Within r2SCAN+rVV10, ZrTaTe₄ (P3̄m1) is found to have a volume of 29.0 Å³/atom.
Ta7V6 (R-3m) was studied in DFT (PBEsol), where its volume equals 15.7 Å³/atom.
TmBiTe3 (R3m) was studied in HSE06+D3, where its volume equals 31.5 Å³/atom.
Within r2SCAN+rVV10, TlAgO2 (R-3m) is found to have a volume of 16.0 Å³/atom.
As₄Se₄ (P2₁/c) was studied in r2SCAN+rVV10, where its volume equals 26.9 Å³/atom. Experimentally, As4Se4 (P21/c) has a volume of 26.63 Å³/atom (diffraction).
Within DFT (r2SCAN), Ti₂Fe₃Ir (P6₃/mmc) is found to have a volume of 13.9 Å³/atom.
TaW (Cmmm) was studied in revTPSS, where its volume equals 16.5 Å³/atom.
Within DFT (r2SCAN), RhPb₂ (I4/mcm) is found to have a volume of 22.1 Å³/atom. In the lab, it shows a volume of 21.64 Å³/atom (diffraction).